First-principles data

r²SCAN gives Cs2TeI6 (cesium tellurium iodide) in Fm-3m a mean atomic volume of 46.8 Å³/atom. GGA-PBEsol predicts that B2 ruthenium aluminide in Pm-3m (-1% biaxial strain in the (001) plane) has a theoretical electronic band gap of 0.00 eV. Experimentally, unstrained RuAl (Pm-3m) has a band gap of 0 eV (metallic, no gap). GGA-PBEsol predicts that Ta2Si (ditantalum silicide) in I4/mcm (at 12 GPa) has a mean atomic volume of 15.1 Å³/atom. GGA-PBEsol predicts that B2 LaMg (-1% uniaxial strain along [001]) has a density ρ of 4.548 g/cc, an average nearest-neighbor distance of 3.383 Å, a minimum first-shell distance around La of 3.383 Å, a maximum first-shell bond length around lanthanum of 3.383 Å and a ⟨ε_⊥⟩ of 0.397 %. PET-OMAD-S (machine-learned potential) predicts that TaSiC2 in P-4m2 has a mean atomic volume of 12.2 Å³/atom. GGA-PBEsol predicts that hexagonal close-packed lutetium has a DOS within ~0.2 eV of E_F of 1.627 states/eV per atom, an avg. Fermi velocity v_F of 3.120 10⁵ m/s, a free-carrier plasma energy averaged over all directions of 4.406 eV, an unscreened plasma energy in the basal plane of 3.727 eV, a bare c-axis plasma frequency ω_p,c of 5.520 eV and a ⟨ρλ⟩ (orientational average) of 9.366 10⁻¹⁶ Ω m². PET-OMAD-S (machine-learned potential) gives dhcp La in P63/mmc (remark: doubtful: it relaxed to a cell whose proportions differ from the given one's by over 8%; without LO-TO splitting) a highest Γ-point phonon frequency of 57 cm^-1. GGA-PBEsol gives V in Im-3m (+0.5% biaxial strain in the (001) plane) (remark: doubtful) a total EPC strength λ of 1.561. Measurements on unstrained V (Im-3m) find an electron–phonon coupling constant of 0.6 (empirical, from tunnelling, Tc and specific heat). GGA-PBEsol predicts that antifluorite Na2Se in Fm-3m has an incompressibility of 25 GPa. GGA-PBEsol gives rock-salt rubidium iodide a G_H of 5.30 GPa, a Young's modulus (Voigt–Reuss–Hill average) of 13.71 GPa, a C11 of 27.35 GPa, a C12 of 2.93 GPa and a C44 of 2.79 GPa. In experiments on RbI (Fm-3m), the shear modulus is 5.03 GPa, the Young's modulus is 13 GPa (polycrystal, 298 K), the C11 is 25.85 GPa (rock salt, single crystal), the C12 is 3.58 GPa (single crystal, 240 K) and the C44 is 2.92 GPa (NaCl structure, single crystal, 4.2 K, adiabatic). GGA-PBE gives MoTiC in R3m (remark: doubtful: it includes the strain energy of another functional's geometry) a formation energy from the elements of -0.44 eV atom⁻¹. GGA-PBEsol predicts that rock-salt rubidium chloride has a theoretical electronic band gap of 4.90 eV. In the lab, RbCl (Fm-3m) shows a band gap of 8.2 eV (NaCl type).